Computed values

We ran HSE12 on Sr2Fe2OS2F2 (I4/mmm) and found that its largest spin moment on one atom is 3.526 μB. In experiments on it, the ordered moment is 3.3 μB (for Fe, 12 K, neutron powder diffraction).
When Ba2CoSbO6 (Fm-3m) is calculated with LDA+U (remark: not the ground state), the largest spin moment on one atom is 2.972 μB.